compound & symmetry & case & experimental value & theory & remark & result \\
\hline
gamma-Si$_{3}$N$_{4}$ & - & excess electron self-trapped as a small polaron & - & r2SCAN meta-GGA & no self-trapped carrier was found & self-trapping energy 0.00 eV \\
orthorhombic LaLuO$_{3}$(100) & - & outermost layer 2 O, subsurface LaO & - & r2SCAN meta-GGA & - & surface energy 1.2 J m⁻² \\
orthorhombic CaLaIr$_{2}$Ga(011) & Imm2, no. 44 & outermost layer half a plane of Ga, subsurface Ir and La & - & r2SCAN meta-GGA & - & workfunction 3.5 eV \\
monoclinic Sr$_{3}$MoO$_{6}$(001) & P2$_{1}$/c, no. 14 & outermost layer O, subsurface O and SrMo, from the bulk band edges & - & r2SCAN meta-GGA & - & E$_{vac}$ − E$_{VBM}$ 5.5 eV \\
Na4GeO4 & P-1 & Sb on Ge's site & - & DD-RSH-CAM & - & (+1/0) CTL above the VBM 5.50 eV; (+1/0) CTL below the CBM 1.88 eV; (0/-1) CTL above the VBM 5.58 eV; (0/-1) CTL below the CBM 1.80 eV \\
Li2O & Fm-3m & (110) surface, ending in Li2O over Li2O, from the bulk band edges & - & HSE06 hybrid DFT & - & E$_{vac}$ − E$_{VBM}$ 5.8 eV \\
monoclinic CrTa$_{2}$S$_{6}$ & C2/m, no. 12 & - & - & r²SCAN+rVV10 & - & total magnetic moment per atom 0.3 μ_B/atom \\
Pb3SnTe4 & P4/mmm & Te vacancy, site 1d at 0.5 0.5 0.5 & - & r²SCAN+rVV10 with HSE06 band edges & further charges may be stable & E$_{ZPL}$ (electron capture, initial charge +2) 0.33 eV; lattice reorganization energy λ (e⁻ capture, initial q = +2) 0.23 eV; ⟨ħω⟩ (e⁻ capture, initial q = +2) 9 meV; lower-bound estimate of the Huang–Rhys parameter S for electron trapping in charge state +2 25.9; classical barrier for nonradiative electron capture in the +2 charge state 0.01 eV \\
RbLi6(BO3)2F & Pnma & (100) surface, ending in Li4O2 over F & - & r2SCAN meta-GGA & - & O surface-atom displacement along the outward normal, referenced to the slab center -0.40 angstrom \\
MnP-type FeP(011) & - & outermost layer P, subsurface Fe & - & r2SCAN meta-GGA & - & workfunction 5.2 eV \\
tetragonal NiPt$_{8}$(100) & I4/mmm, no. 139 & outermost layer 3 Pt, subsurface 3 Pt and, on the other side, outermost layer NiPt$_{2}$, subsurface 3 Pt & - & r2SCAN meta-GGA & - & surface energy γ̄ (mean of top and bottom surfaces) 2.05 J m⁻²; directionally averaged mean tensile surface stress f 1.2 N/m \\
NbIrSe4 & Pmn21 & - & - & r²SCAN+rVV10 & - & electron affinity of the monolayer 5.07 eV; monolayer thickness between outermost atomic centers 3.58 angstrom; layer strain upon isolation from the bulk -0.2 %; bulk interlayer spacing 6.21 angstrom; shortest interatomic distance between layers 3.60 angstrom \\
ilmenite-type LiNbO3 & R-3 & neutral Nb vacancy, Nb-rich & - & r2SCAN meta-GGA & - & ΔE$_{f}$ without atomic relaxation 18.37 eV; net magnetic moment change Δμ 1 μ_B \\
orthorhombic Sr$_{7}$GeN$_{6}$(101) & Pbcn, no. 60 & outermost layer Sr, subsurface Sr and SrN, from the bulk band edges & - & HSE06 hybrid DFT & - & E$_{vac}$ − E$_{VBM}$ 2.5 eV \\
cubic ZrPt(110) & Pm$\bar{3}$m, no. 221 & outermost layer ZrPt, subsurface ZrPt & - & r2SCAN meta-GGA & - & workfunction 3.7 eV \\
rhombohedral ZrTaC$_{2}$(10$\bar{1}$4) & R$\bar{3}$m, no. 166 & outermost layer ZrTaC$_{2}$, subsurface ZrTaC$_{2}$ & - & r2SCAN meta-GGA & - & surface energy 1.7 J m⁻² \\
hexagonal Sc$_{5}$Ge$_{3}$S(10$\bar{1}$0) & P6$_{3}$/mcm, no. 193 & outermost layer ScGeS, subsurface Sc & - & r2SCAN meta-GGA & - & workfunction 4.2 eV \\
triclinic C$_{8}$H$_{7}$CoN$_{3}$O$_{2}$S$_{2}$ & P$\bar{1}$, no. 2 & - & volume = 12.50 Å³/atom (298 K, diffraction) & r²SCAN+rVV10 & - & volume 12 Å3/atom \\
monoclinic InGaZnO$_{4}$ & P2/m, no. 10 & pair made of a Zn vacancy and a Li-for-Zn substitution, ordered alloy structure & - & HSE06 hybrid DFT & the host may rearrange around Li_Zn–v_Zn(0) & metastable (0/-1) CTL above the VBM 1.91 eV; metastable (0/-1) CTL below the CBM 1.07 eV \\
α-P$_{3}$N$_{5}$ & C2/c, no. 15 & H interstitial, growth conditions most conducive to defect formation & - & r²SCAN with HSE06 band edges & - & formation energy at the VBM for charge state +1 -1.02 eV; formation energy at the VBM for charge state -1 4.01 eV \\
CeRu4P12 & Im-3 & (100) surface, ending in CeP4 over 4 P, from the bulk band edges & - & HSE06 hybrid DFT & - & conduction band minimum below the vacuum level 4.5 eV \\
cubic ScAu(110) & Pm$\bar{3}$m, no. 221 & outermost layer ScAu, subsurface ScAu & - & r2SCAN meta-GGA & - & Sc surface-atom displacement along the outward normal, referenced to the slab center 0.05 angstrom; Au surface-atom displacement along the outward normal, referenced to the slab center -0.19 angstrom \\
cubic Li$_{2}$MgSi & P$\bar{4}$3m, no. 215 & P-for-Si substitution, growth conditions most conducive to defect formation & - & r²SCAN with HSE06 band edges & - & formation energy at the VBM for charge state +1 0.45 eV; formation energy at the VBM for charge state 0 0.92 eV \\
rhombohedral Sr$_{4}$RuO$_{6}$ & R$\bar{3}$c, no. 167 & Ru–Sr antisite pair, charge: 0 & - & r2SCAN meta-GGA & - & formation energy of a pair of neighbouring anti-site defects 3.02 eV \\